First-principles data

r2SCAN+D4 run on monoclinic Sb3AsTe6 (No. 8), (100) surface plane finished: γ_surf = 0.14 J/m2
HSE06 run on monoclinic Sr3In2UO9 (No. 14) finished: calculated smallest direct band-gap energy E_g,dir = 3.31 eV, calculated E_g^SOC = 3.20 eV
r²SCAN run on LiCu2F5 (C2/c) finished: total magnetic moment per atom = 0.00 μ_B/atom
r2SCAN, against HSE06's band edges run on monoclinic GeNb2O6 (No. 15), copper-for-germanium substitution (Cu_{Ge}) finished: donor ionisation energy (E_C − E_D) = 1.87 eV, acceptor energy level E_A measured from the top of the valence band = 1.32 eV, deepest defect transition level, from the nearer of the VBM and CBM = 1.32 eV, photon energy ħω_max at the maximum of the defect emission band = 0.73 eV, classical energy barrier to non-radiative capture at the defect = 0.20 eV
an estimate of Ce³⁺'s light (PBEsol ΔSCF and a learned potential's force constants, scaled to measurement) run on rhombohedral NaGdS2 (No. 166) finished: estimated photon energy of 5d → 4f emission from trivalent cerium = 2.40 eV
r2SCAN+rVV10 run on monoclinic P4O6 (No. 11) finished: mass per unit volume = 2.46 g cm⁻³, decomposition energy (negative if stable) = 183 meV/atom, crystal binding energy relative to isolated atoms = 4.75 eV/atom; vs expt.: density = 2130 kg/m³ (298 K), cohesive energy = 4393.7 kJ/mol, or 4.5538 eV per atom (enthalpy of atomisation at 298 K)
PBE0 run on triclinic CoAl24B7N32 (No. 1) finished: ΔE_f = -1.22 eV/atom
r²SCAN run on cubic Al31BN32 (No. 215), (110) surface plane finished: γ_surf = 2.40 J/m2
r2SCAN, harmonic run on rhombohedral Sr3Nb2O8 (No. 166) finished: minimum optical phonon frequency at q = 0 (r2SCAN, imaginary given as negative) = -103 cm^-1, highest zone-centre mode frequency from r²SCAN, neglecting LO–TO splitting = 880 cm^-1, lowest r2SCAN vibrational frequency among modes that double the unit cell (negative for an imaginary mode) = -104 cm^-1, r2SCAN most negative phonon frequency (0 if no imaginary modes) = -104 cm^-1, max. phonon freq. (r2SCAN) = 910 cm^-1
r²SCAN run on hexagonal La2Pd12Si7 (No. 174), NM calculation finished: ΔE_f = -0.81 eV/atom
PBEsol, quasi-harmonic to first order run on 211 MAX phase Cr2AlC finished: PBEsol coefficient of linear thermal expansion (CLTE) at room temperature, averaged over the three axes = 7.4 ×10⁻⁶ K⁻¹, average α_L (PBEsol, 300–1000 K) = 8.9 ×10⁻⁶ K⁻¹, PBEsol Grüneisen parameter γ at room temperature = 1.45, isochoric thermal pressure coefficient at room temperature calculated with the PBEsol functional = 4.31 MPa/K; vs expt.: linear thermal expansion coefficient = 12.8 10⁻⁶/K (211 MAX phase, polycrystal, dilatometry)
HSEsol run on Mg2Ni3O8 (C2/m) finished: total magnetic moment per atom = 0.00 μ_B/atom